ScTiCo2 intermetallic (#123) by LDA → density of states N(E) averaged over approximately EF ± 0.2 eV 1.028 states/eV per atom, avg. Fermi velocity vF 2.845 10⁵ m/s, highest spin magnetic moment among all atomic sites 0.000 μB
BaMgCu2 intermetallic (#194), Ag atom occupying a Cu lattice site (Ag_Cu), 1 of 16 replaced by optB86b-vdW → density of states N(E) averaged over approximately EF ± 0.4 eV 0.525 states/eV per atom
MoCo4 intermetallic (#12) by r2SCAN → net magnetic moment μ 1.1 μB/atom
cristobalite-like germanium diselenide (#122), Ta atom occupying a Ge lattice site (Ta_Ge), 1 of 10 replaced by EV93 → calculated maximum gap around the Fermi energy 0.865 eV, calculated E_gap (HOMO-LUMO) 0.289 eV [lab value: undoped GeSe2 (P21/c): band gap 2.74 eV (at an unstated temperature)]
La2Pt5Zn5 intermetallic (#47), neutral Pt-site vacancy (V_Pt) (next to 4 Pt and 4 Zn), cell size N_atoms = 24 by r2SCAN → density of states N(E) averaged over approximately EF ± 0.4 eV 0.428 states/eV per atom
ordered Sn0.3Ge0.1Si0.6 (#160) by r2SCAN → a-axis length 4.103 Å, length of lattice vector c 50.45 Å
YbHg intermetallic (#221), (110) slab, 15.6-Å-thick slab by PBEsol (remark: doubtful) → density of states N(E) averaged over approximately EF ± 0.2 eV 2.250 states/eV per atom
gold silver telluride Au2AgTe4 (#15) by r2SCAN+D4 → density of states N(E) averaged over approximately EF ± 0.4 eV 0.388 states/eV per atom
D019 Ti3Sn (#194), Au atom occupying a Sn lattice site (Au_Sn), 1 of 6 replaced by MS-B86bl (remark: doubtful: it includes the strain energy of another functional's geometry) → substitution energy E_sub 0.2 eV
potassium strontium ruthenium oxide KSr2RuO5 (#71), (100) slab, 7.7-Å-thick slab by HSE06 (remark: not the ground state) → IP 4.1 eV
barium indate (#15), neutral Ba-site vacancy (V_Ba) (site 2 of 2), cell size N_atoms = 36 by r2SCAN → mean radial shift ⟨Δr⟩ of the defect's first neighbours (negative if inward) 0.091 Å, largest atomic shift in the host crystal 0.283 Å
Mo3VS4Te4 (Imm2), neutral S vacancy (next to 2 Mo and 1 V), 24-atom cell, from the pure elements by rVV10 (remark: doubtful: it relaxed to a cell whose proportions differ from the given one's by over 8%) → defect formation enthalpy ΔHf 2.7 eV
Ti5InGa2 intermetallic (#140), neutral antisite In on the Ti sublattice (In_Ti) (11-fold site), cell size N_atoms = 32 by LDA → density of states N(E) averaged over approximately EF ± 0.4 eV 1.180 states/eV per atom
Nb6WAl intermetallic (#200), neutral antisite Al on the W sublattice (Al_W), 32-atom host supercell, chemical potentials taken from the elemental phases by r2SCAN+D3(BJ) → defect formation enthalpy ΔHf -1.1 eV
BaLaPd2Ga2 intermetallic, slab cut parallel to the (11-20) plane, thickness ~9 Å, Sn replacing the outermost Ga atoms by r2SCAN → work function Φ 3.5 eV
magnesium palladium platinum hydride Mg4PdPtH8 (#65) by SCAN (remark: doubtful: it includes the strain energy of another functional's geometry) → formation energy from the elements -0.3 eV atom⁻¹
FeCl3 (P1), Sn substituting for Fe (site 1 of 2), 1 in 8 by r2SCAN+D3(BJ) → total spin magnetic moment of the cell 4 μB, highest spin magnetic moment among all atomic sites 3.844 μB
orthorhombic copper germanate, ultrathin sheet, 2L by rMS-RPBEl (remark: not the ground state) → net magnetic moment μ 0.2 μB/atom
Mg2Rh2Al (P4/mbm), neutral Rh-on-Al antisite, 40-atom cell by r2SCAN+rVV10 → density of states N(E) averaged over approximately EF ± 0.4 eV 0.312 states/eV per atom
Ba2CdSe2F2 (#115), neutral interstitial Ba (Ba_i), 28-atom host supercell, chemical potentials taken from the elemental phases by r2SCAN → defect formation enthalpy ΔHf 0.1 eV
FeMo5Co intermetallic (#38) by r2SCAN → density of states N(E) averaged over approximately EF ± 0.4 eV 0.740 states/eV per atom, spin polarization near EF 9.02 %, highest spin magnetic moment among all atomic sites 2.873 μB
zirconium tantalum iridium silicide ZrTaIr2Si2 (#11), Mo atom occupying a Ta lattice site (Mo_Ta), 1 of 4 replaced by OFR2 → density of states N(E) averaged over approximately EF ± 0.4 eV 0.469 states/eV per atom
ordered InP0.5As0.25Sb0.25 (#115), Si atom occupying a Sb lattice site (Si_Sb), 1 of 4 replaced by PBEsol → calculated E_gap (HOMO-LUMO) 0.000 eV
CdAl2S3Se (#1), neutral interstitial Al (Al_i), 35-atom host supercell, chemical potentials taken from the elemental phases by r2SCAN+D4 (remark: doubtful: it includes the strain energy of another functional's geometry) → defect formation enthalpy ΔHf 3.1 eV
LaYBi (P4/nmm), (100) surface, 9.2 Å film by PBEsol → density of states N(E) averaged over approximately EF ± 0.2 eV 1.480 states/eV per atom
ordered Ga3.5Al0.5N3P (#6), neutral O interstitial defect (O_i), cell size N_atoms = 32 by HISS (remark: doubtful) → calculated maximum gap around the Fermi energy 1.244 eV
barium silver telluride BaAg2Te2 (#62), (010) slab, 4.6-Å-thick slab by PBEsol → mean nearest-neighbor separation 2.834 Å, distance between the top and bottom atomic planes of the slab 3.264 Å, smallest interatomic separation 2.714 Å
Zr2CrTiMn2 intermetallic (#63) by PET-OMat-S (machine-learned potential) → incompressibility 128 GPa
indium arsenide, Ag atom occupying an In lattice site (Ag_In), 1 of 16 replaced by vdW-DF3-opt1 (remark: doubtful: it includes the strain energy of another functional's geometry) → substitution energy E_sub 1.5 eV
YTe2 (P4/nmm), (100) surface, 6.6 Å film by PBEsol → density of states N(E) averaged over approximately EF ± 0.2 eV 0.623 states/eV per atom
dihafnium silicide (#189), (10-10) slab, 18.8-Å-thick slab by WC → work function Φ 3.9 eV
K2PbSeTe (#11), (010) slab, 6.8-Å-thick slab by HSE06 → mean nearest-neighbor separation 2.959 Å, distance between the top and bottom atomic planes of the slab 5.994 Å, smallest interatomic separation 2.633 Å